Computed values

Calculations on Li4Na2Br3Cl3 (P3m1) with r²SCAN, for one domain at 0 K yield a magnitude of d_33 along [001] of 7.5 pC/N.

Calculations on IrRhSc2 (Fm-3m) with DFT (PBEsol) yield a minimum eigenvalue of the electron-phonon resistivity tensor ρ_e-ph at 300 K of 4.73 micro-ohm cm, a ρ_max/ρ_min over crystal directions of 1.00, an electron-phonon resistivity at 77 K in the Ziman approximation of 0.67 micro-ohm cm, a temperature coefficient of the phonon-limited resistivity at 300 K of 0.37 % per K, a τ_Drude(300 K) of 70.1 fs and a plasma frequency (PBEsol) of 3.84 eV.

With DFT (r2SCAN), we obtain for CuYCaAs2 (R3m) a ΔE_f of -1.27 eV atom⁻¹.

With DFT (PBEsol), we obtain for TiMo2AlC2 (P63/mmc) a ΔE_f of -0.53 eV atom⁻¹.

Calculations on Li2TeO4 (Cmmm) with DFT (r2SCAN) yield an atomic volume of 11.2 Å³ per atom. In the lab, Li2TeO4 (P4122) shows a volume of 10.82 Å³/atom (diffraction).

With DFT (r2SCAN), we obtain for Cu4PdLi (Pmma) an atomic volume of 12.1 Å³ per atom.

With r²SCAN+rVV10, we obtain for BiNd2N (P4/nmm) a crystallographic density D_x of 8.19 g cm⁻³, an energy above the lowest-energy combination of other phases of 5 meV per atom and a DOS at E_F of 0.12 per eV per atom.

With DFT (PBE), we obtain for MoH (Fm-3m) a crystallographic density D_x of 9.13 g cm⁻³, an energy above the lowest-energy combination of other phases of 42 meV per atom, an energy of cohesion of 4.25 eV atom⁻¹ and a DOS at E_F of 0.51 per eV per atom.

With DFT (r2SCAN), we obtain for BiPbRh2Cs (I4mm) a magnetization M of 0.00 Bohr magnetons per atom.

Calculations on ReAsSe (Pmn21) with r²SCAN+rVV10 yield a ΔE_f of -0.20 eV atom⁻¹.

Calculations on Nb2ThSi2C (P4/mmm) with DFT (PBE) yield a ΔE_f of -0.63 eV atom⁻¹.

With r²SCAN+rVV10, we obtain for Ba3ONBr (P3m1) a ΔE_f of -1.91 eV atom⁻¹.